* rutile-type osmium dioxide, +2% biaxial strain in the (001) plane: DFT (PBEsol) (remark: without LO-TO splitting) ω_max(Γ) 673 cm-1; vs expt.: unstrained OsO2 (rutile, P42/mnm): highest zone-centre phonon 727 cm⁻¹ (B2g, highest of Raman-active modes only, Raman scattering)
* Rh4Al3Zn in Im-3m: DFT (PBEsol) formation enthalpy -0.96 eV per atom
* gallium antimonide: DFT (PBEsol) crystallographic density Dx 5.565 g/cm³, ⟨dNN⟩ 2.647 Å, unit-cell edge length a 6.114 Å, mean distance d_avg of the 4 nearest atoms from the Sb site 2.647 Å; vs expt.: density 5.6137 g/cm³ (single crystal, 298 K), a = 6.118 Å (zinc blende)
* NaAlGe in P4/nmm: r2SCAN meta-GGA unit-cell edge length a 4.147 Å, c-axis length 7.353 Å, crystallographic density Dx 3.220 g/cm³, ⟨dNN⟩ 2.776 Å; vs expt.: a = 4.163, c = 7.415 Å (anti-PbFCl type, tetragonal, XRD)